DFT results

When Sr2GaGe (Amm2, no. 38) is calculated with r2SCAN (remark: doubtful), the EPC constant λ is 0.270 and the electronic MFP λe (T = 300 K) is 5.913 nm.
When In2Al4Se3S3 (Cm) is calculated with r²SCAN+D3(BJ), the average electron effective mass is 0.57 m0.
We ran PBEsol on Ni3TeO6-type ScSbMn2O6 (remark: not the ground state) and found that its net spin moment is 1.00 μB/atom.
We ran MACE-MPA-0 (machine-learned potential) on MgHfZnGa (Pmmm, no. 47) (+2.25% biaxial strain in the (010) plane) and found that its frequency of the lowest Γ-point optical mode (negative values denote imaginary frequencies) is 99.22 1/cm.
When Rb2Cd2F4BrCl (I4mm) is calculated with r2SCAN, the computed bandgap is 3.64 eV.
When MgTlBiCl6 (P312, no. 149) is calculated with PBEsol, the C13 is 13.70 GPa, the C33 is 16.13 GPa, the C44 is 7.92 GPa, the VRH Poisson's ratio is 0.339, the isotropic aggregate VP is 2.620 km/s and the aggregate shear-wave velocity VS is 1.292 km/s.
When MgRh2ZnGa2 (P-3m1, no. 164) is calculated with BEEF-vdW, the density of electronic states g(E) within roughly 0.2 eV on either side of the Fermi level is 0.430 states/eV per atom.
We ran HISS+SOC on BeZn3Se4 (R3m, no. 160) and found that its computed bandgap is 3.16 eV.
We ran HSE06 on YPd2B2C (I4/mmm) and found that its density of electronic states g(E) within roughly 0.2 eV on either side of the Fermi level is 0.385 states/eV per atom.
We ran r2SCAN on Na2CdCl4 (Cmmm) and found that its density is 2.848 g/cm³, its average nearest-neighbor distance is 2.687 Å, its a-axis lattice constant is 7.972 Å, its unit-cell edge length b is 11.24 Å, its c lattice constant is 3.908 Å and its mean Cd-site bond distance (CN = 6) is 2.651 Å.
We ran PET-OMAD-S (machine-learned potential) on Li3NbSe3Te (R3m) and found that its C44 is 8.02 GPa, its VRH Poisson's ratio is 0.253, its isotropic aggregate VP is 2.188 km/s, its aggregate shear-wave velocity VS is 1.258 km/s and its Debye temperature (elastic) is 133.1 K.
When In3GaP2Sb2 (C2, no. 5) (+3% biaxial strain in the (100) plane, other dimensions held) is calculated with MN15 (remark: doubtful: the run may have ended in a false, metastable or unconverged electronic or spin state), the computed direct gap Eg,dir is 0.432 eV.
We ran r²SCAN+rVV10 on LaAlCN2O2 (P3m1, no. 156) and found that its average volume per atom is 13.1 A^3/atom.
We ran r²SCAN-L on HfTa3C4 (Cmmm, no. 65) and found that its ΔEf is -0.82 eV/atom.
We ran RPA@r²SCAN on NiAs-type TiS and found that its ΔEf is -1.62 eV/atom. In the lab, it shows a formation enthalpy of -65 kcal/mol, or -1.41 eV/atom (298 K).
We ran LDA on Cu2Ge (Fm-3m, no. 225) and found that its density of electronic states g(E) within roughly 0.2 eV on either side of the Fermi level is 0.364 states/eV per atom and its average electron speed at the Fermi level is 10.76 10⁵ m/s.
We ran MACE-MPA-0 (machine-learned potential) on Mg2ZnCd2S2Te3 (Cm, no. 8) and found that its aggregate shear-wave velocity VS is 1.895 km/s and its Debye temperature (elastic) is 203.5 K.
When GaInS2 (R-3m, no. 166) is calculated with optB88-vdW (remark: without LO-TO splitting), the highest Γ-point phonon frequency is 276 1/cm.
We ran MACE-MPA-0 (machine-learned potential) on MnGaGe (P4/nmm) (-1.6% uniaxial strain along [100]) (remark: without LO-TO splitting) and found that its highest Γ-point phonon frequency is 214 1/cm.
When EuCa3Zn2 (P4mm) is calculated with PBEsol, the average volume per atom is 29.0 A^3/atom.
We ran MS-B86bl on Pt2Ni4Al3Ge3 (I4/mmm, no. 139) and found that its ΔEf is -0.47 eV/atom.
We ran PET-OMAD-S (machine-learned potential) on Mg2CdZn2S5 (I-4m2, no. 119) and found that its Voigt–Reuss–Hill shear modulus is 22.05 GPa, its Hill Young's modulus EH is 59.34 GPa, its C11 is 101.5 GPa, its C12 is 34.74 GPa, its C13 is 55.33 GPa and its C33 is 83.77 GPa.
We ran HSE06 on CaLaN4 (C2) (on the lattice of SrLaN4) and found that its density of electronic states g(E) within roughly 0.2 eV on either side of the Fermi level is 0.376 states/eV per atom.
We ran PBEsol on Zr5TaSi4 (P4/m, no. 83) and found that its C33 is 216.1 GPa, its C44 is 121.2 GPa, its VRH Poisson's ratio is 0.226, its isotropic aggregate VP is 6.436 km/s, its aggregate shear-wave velocity VS is 3.828 km/s and its Debye temperature (elastic) is 484.1 K.
When cubic diamond (C) (+2.4% biaxial strain in the (110) plane) is calculated with AIREBO (force field), the average volume per atom is 5.9 A^3/atom. When unstrained C (Fd-3m) is measured, the volume is 5.67 Å³/atom (303 K, diffraction).
When AuCu3Zn4 (P4/mmm, no. 123) is calculated with r2SCAN, the frequency of the lowest Γ-point optical mode (negative values denote imaginary frequencies) is 78.30 1/cm.
When Na2H2ClF3 (Pm) is calculated with sX-LDA, the computed direct gap Eg,dir is 5.523 eV.
When HfTaTiSi6 (P2, no. 3) is calculated with HSE06, the average volume per atom is 14.7 A^3/atom.
When Sr3NF3 (P21/m) is calculated with r2SCAN (remark: doubtful), the hole eff. mass (directional harmonic avg.) is 4.774 m0.
When KGaSe2 (C2/c) (+0.8% biaxial strain in the (001) plane) is calculated with LDA, the average volume per atom is 27.7 A^3/atom.
We ran HSE06 on KBa2SbO (P4/mmm) and found that its average volume per atom is 30.7 A^3/atom.
When cooperite (PtS) (-2.4% biaxial strain in the (110) plane, other dimensions held) is calculated with r2SCAN, the elastic strain energy is 26.04 meV per atom and the average in-plane normal stress (+ tensile, − compressive) is -9.851 GPa.